Simulation summary

| compound | symmetry | case | observed | theory | remark | electron affinity (EA) [eV] |
|---|---|---|---|---|---|---|
| RbK4F5 | - | (110)-oriented film, film thickness ~11 Å, {321}-oriented with respect to the parent cubic axes, Cs in place of the outermost K | - | HISS | - | 0.61 |
| In2Ga3As3Sb2 | Imm2 | (100) surface, 8.5 Å film | - | HLE16 | - | 4.63 |
| Ni4ZnO5 | - | (001)-oriented film, film thickness ~7 Å, {110}-oriented with respect to the parent cubic axes, Mn in place of the outermost Ni | - | r2SCAN | - | 3.68 |
| cubic Ba2MgSO6(110) | Fm-3m, No. 225 | 11.0 Å thick film | - | r2SCAN | - | 3.42 |
| orthorhombic HgZnSe2(100) | Pna21, No. 33 | 14.3 Å thick film | - | PBEsol+D3(BJ) | - | 4.83 |
| orthorhombic BiSeI (bismuth selenide iodide) | Pnma, No. 62 | (010) face, 6.3 Å thick film | BiSeI (Pnma): electron affinity = 4.1 eV (film, UPS ionisation energy minus the measured optical gap) | PBEsol | - | 4.20 |
| tetragonal RbSrSb(100) | P4/nmm, No. 129 | 11.2 Å thick film | - | LDA | - | 2.48 |
| orthorhombic SrMgH4(010) | Cmc21, No. 36 | 6.6 Å thick film | - | HSE06 | - | 1.89 |
| monoclinic Sn3Se4(110) | C2/m, No. 12 | 3.8 Å thick film | - | r²SCAN+D3(BJ)-ATM | - | 4.59 |
| tetragonal ThCl4 (thorium chloride) | I41/a, No. 88 | (100) face, 6.4 Å thick film | - | HISS | doubtful: the cells may differ in a second way, such as a distortion that only some of them made, so their differences needn't come from the stated change | 3.14 |
| orthorhombic RbBeCl3(010) | Cmc21, No. 36 | 20.6 Å thick film | - | r2SCAN | - | 1.24 |
| tetragonal K2CdGeSe4(100) | I-4, No. 82 | 3.8 Å thick film | - | HSE06 | - | 3.28 |
| Pb2CdSTe2 | P-3m1 | (11-20) surface, 10.8 Å film | - | EV93 | - | 3.12 |
| hexagonal CsRbY2Se4(11-20) | P-6m2, No. 187 | 6.3 Å thick film | - | mBEEF | - | 2.21 |
| tetragonal In4AlP4As(100) | I-4m2, No. 119 | 6.2 Å thick film | - | HSE03 | - | 4.64 |
| monoclinic Tl2ReCl2Br4(110) | C2/m, No. 12 | 11.5 Å thick film | - | r2SCAN | not the ground state | 4.66 |
| monoclinic MgZn4Se4Te(010) | Cm, No. 8 | 8.2 Å thick film | - | HSE06 | - | 3.32 |
| PbSnPo2 | R-3m | (11-20) surface, 9.2 Å film | - | HISS | - | 3.94 |
| orthorhombic ZrTi2GeO8(100) | Cmm2, No. 35 | 9.7 Å thick film | - | WC | - | 6.08 |
| orthorhombic WSTe | Pmma, No. 51 | ultrathin sheet, number of layers: 2 | - | LDA | - | 3.80 |
| trigonal TiP2O6F2 | P-3, No. 147 | ultrathin sheet, 1-layer | - | r²SCAN+D3(BJ) | - | 5.10 |
| rock-salt tin(II) selenide(110) | - | 12.6 Å thick film | SnSe (orthorhombic (GeS-type, Pnma)): electron affinity = 4.03 eV ((100) face, photoemission plus optical absorption) | revTPSS | - | 3.98 |
| monoclinic SnPtS3Se | Cm, No. 8 | ultrathin sheet, 1-layer | - | r²SCAN-L | doubtful | 4.71 |
| cubic Cs2NaAlF6(110) | Fm-3m, No. 225 | 9.1 Å thick film | - | HSE06 | - | 1.48 |